DFT results

Within HSE06+D3(BJ), a neutral S antisite on the I site (S_{I}) (3-fold site) in Sb2SSeI2 [No. 6] (24-atom host supercell) is found to have a calculated largest gap near E_F of 1.388 eV and a calculated gap between the highest occupied and lowest unoccupied levels of 0.000 eV. A K substitutional on Cs (K_{Cs}) in Cs2CdPb [No. 63] (doped with 6.25% potassium) was studied in HSE06, where its calculated largest gap near E_F equals 0.521 eV and its calculated gap between the highest occupied and lowest unoccupied levels equals 0.521 eV. An As substitutional on In (As_{In}) in CdIn2O4 (cadmium indate) [No. 141] (1 in every 8 substituted) was studied in HSE06, where its calculated largest gap near E_F equals 1.253 eV and its calculated gap between the highest occupied and lowest unoccupied levels equals 1.253 eV. A Sc substitutional on In (Sc_{In}) in corundum-type indium(III) oxide [No. 167] (1 in every 16 substituted) was studied in HISS, where its calculated largest gap near E_F equals 3.968 eV and its calculated gap between the highest occupied and lowest unoccupied levels equals 3.968 eV. Measurements on undoped In2O3 (corundum (α), R-3c) find an optical gap of 3.7 eV. A neutral Se vacancy (site 3 of 3) in Pb3SnSe4 [Pmn21] (32-atom cell) was studied in HSE06, where its calculated largest gap near E_F equals 0.524 eV and its calculated gap between the highest occupied and lowest unoccupied levels equals 0.524 eV. Within HSE06, CaScCuS2Te [No. 63] is found to have a calculated largest gap near E_F of 0.838 eV and a calculated gap between the highest occupied and lowest unoccupied levels of 0.838 eV. Within HSE06, P substituting for Sb (next to 4 Al) in In2Al3As3Sb2 [Imm2] (1 in 10) is found to have a calculated largest gap near E_F of 1.067 eV and a calculated gap between the highest occupied and lowest unoccupied levels of 1.067 eV. Within HSE06, an Au substitutional on Mo (Au_{Mo}) in wolframite-type nickel molybdate (1 in every 4 substituted) (remark: not the ground state; doubtful) is found to have a calculated largest gap near E_F of 0.986 eV. In experiments on undoped NiMoO4 (P2/c), the band gap is 1.7 eV (polycrystal, 295 K, optical reflectance edge). A Hg substitutional on In (Hg_{In}) in NaAgIn2Te4 [No. 121] (1 in every 8 substituted) was studied in HSE06, where its calculated largest gap near E_F equals 0.969 eV and its calculated gap between the highest occupied and lowest unoccupied levels equals 0.000 eV. A freestanding sheet of InSiTe3 was studied in r2SCAN, where its calculated largest gap near E_F equals 1.117 eV and its calculated gap between the highest occupied and lowest unoccupied levels equals 1.117 eV. Within DSH, a Bi substitutional on Te (Bi_{Te}) in SnTeS4 [No. 31] (1 in every 4 substituted) (remark: doubtful) is found to have a calculated largest gap near E_F of 0.712 eV, a net spin magnetisation per cell of 0.500 Bohr magnetons and a maximum spin magnetic moment on a single atom of 0.103 Bohr magnetons. A neutral Al-on-P antisite in Al6PAsSb4 [P1] (48-atom cell) was studied in HSE06, where its calculated largest gap near E_F equals 0.837 eV. Within DD-RSH-CAM, a P substitutional on Cu (P_{Cu}) in stannite copper zinc germanium sulfide (1 in every 10 substituted) is found to have a calculated largest gap near E_F of 1.605 eV and a calculated gap between the highest occupied and lowest unoccupied levels of 1.605 eV. When undoped Cu2ZnGeS4 (stannite, I-42m) is measured, the band gap is 2.25 eV (300 K, direct). A neutral Hg antisite on the I site (Hg_{I}) (site 4 of 5) in AgHg2I5 [No. 1] (32-atom host supercell) was studied in HSE06, where its calculated largest gap near E_F equals 1.334 eV and its calculated gap between the highest occupied and lowest unoccupied levels equals 0.000 eV. Within HSEsol, a neutral Se vacancy defect (v_{Se}) (site 2 of 4) in SnPt2S2Se4 [No. 8] (36-atom host supercell) is found to have a calculated largest gap near E_F of 0.525 eV and a calculated gap between the highest occupied and lowest unoccupied levels of 0.525 eV. Within HSE06+D3(BJ), Cd substituting for Ga (next to 1 Au and 4 Te) in AuGaTe2 [P1] (1 in 8) is found to have a calculated largest gap near E_F of 0.820 eV and a calculated gap between the highest occupied and lowest unoccupied levels of 0.000 eV. A neutral As vacancy defect (v_{As}) (site 4 of 4) in As2OS2 [No. 1] (30-atom host supercell) was studied in HISS, where its calculated largest gap near E_F equals 1.477 eV, its calculated gap between the highest occupied and lowest unoccupied levels equals 1.004 eV, its net spin magnetisation per cell equals 1 Bohr magnetons and its maximum spin magnetic moment on a single atom equals 0.152 Bohr magnetons. Hf3PtS4Se4 [No. 8] was studied in B3LYP, where its calculated largest gap near E_F equals 1.720 eV and its calculated gap between the highest occupied and lowest unoccupied levels equals 1.720 eV. ordered Mg0.5Cd0.25Zn0.25O [No. 6] was studied in DD-PBE0, where its calculated largest gap near E_F equals 3.681 eV and its calculated gap between the highest occupied and lowest unoccupied levels equals 3.681 eV. MgVO2 [C2/m] was studied in r2SCAN, where its calculated largest gap near E_F equals 1.598 eV and its calculated gap between the highest occupied and lowest unoccupied levels equals 1.598 eV. Within ωB97X, PdSe6Br2 [No. 2] is found to have a calculated largest gap near E_F of 6.099 eV and a calculated gap between the highest occupied and lowest unoccupied levels of 6.099 eV. Within HSE06, a neutral Te vacancy defect (v_{Te}) (site 1 of 3) in ordered ZnS0.25Te0.75 [No. 1] (32-atom host supercell) is found to have a calculated largest gap near E_F of 1.759 eV and a calculated gap between the highest occupied and lowest unoccupied levels of 1.759 eV. KAlS2 [C2] was studied in HLE16, where its calculated largest gap near E_F equals 4.944 eV and its calculated gap between the highest occupied and lowest unoccupied levels equals 4.944 eV. CdZn2S2Te [No. 44] was studied in DD-RSH-CAM, where its calculated largest gap near E_F equals 1.843 eV and its calculated gap between the highest occupied and lowest unoccupied levels equals 1.843 eV. A neutral Li vacancy defect (v_{Li}) in LiZn2GaO4 [No. 121] (32-atom host supercell) was studied in HSE06, where its calculated largest gap near E_F equals 2.904 eV, its calculated gap between the highest occupied and lowest unoccupied levels equals 0.000 eV, its net spin magnetisation per cell equals 1 Bohr magnetons and its maximum spin magnetic moment on a single atom equals 0.213 Bohr magnetons. A neutral S interstitial in SrCu2GeS4 [P3221] (24-atom cell) was studied in DD-r²SCANH, where its calculated largest gap near E_F equals 1.193 eV and its calculated gap between the highest occupied and lowest unoccupied levels equals 0.694 eV. When undoped SrCu2GeS4 (trigonal) is measured, the band gap is 2.8 eV. A Ti substitutional on Sb (Ti_{Sb}) (site 2 of 4) in a sheet of In2Sb4Se4Te5 (1 in every 8 substituted) was studied in HSE06, where its calculated largest gap near E_F equals 0.767 eV and its calculated gap between the highest occupied and lowest unoccupied levels equals 0.000 eV. Within HSE06, a neutral Hf vacancy (site 1 of 4) in a sheet of Hf4TiSSe9 (30-atom cell) (remark: doubtful: the moment doesn't fit the electron count, so bands are partly filled on this k-mesh) is found to have a calculated largest gap near E_F of 0.546 eV, a calculated gap between the highest occupied and lowest unoccupied levels of 0.000 eV, a net spin magnetisation per cell of 1 Bohr magnetons and a maximum spin magnetic moment on a single atom of 0.470 Bohr magnetons. Within r²SCAN+D3(BJ)-ATM, a neutral O vacancy defect (v_{O}) in BaAu2O2 [No. 141] (30-atom host supercell) is found to have a calculated largest gap near E_F of 1.817 eV and a calculated gap between the highest occupied and lowest unoccupied levels of 1.817 eV. Within HSE06, a neutral In vacancy (site 2 of 4) in In2GaAlP4 [Pm] (32-atom cell) is found to have a calculated largest gap near E_F of 1.608 eV and a calculated gap between the highest occupied and lowest unoccupied levels of 0.000 eV. When undoped Al0.25Ga0.25In0.5P (alloy, F-43m) is measured, the band gap is 2.25 eV (disordered alloy, at direct-indirect crossover composition). A neutral Zn vacancy (site 2 of 4) in MgZn2S2Se [P3m1] (48-atom cell) was studied in PBEsol, where its calculated largest gap near E_F equals 1.741 eV and its calculated gap between the highest occupied and lowest unoccupied levels equals 0.000 eV. Within HSE06, a Se substitutional on O (Se_{O}) in ferroelectric lithium tantalate (1 in every 24 substituted) is found to have a calculated largest gap near E_F of 3.061 eV and a calculated gap between the highest occupied and lowest unoccupied levels of 3.061 eV. Experimentally, undoped LiTaO3 (R3c) has a band gap of 4.7 eV.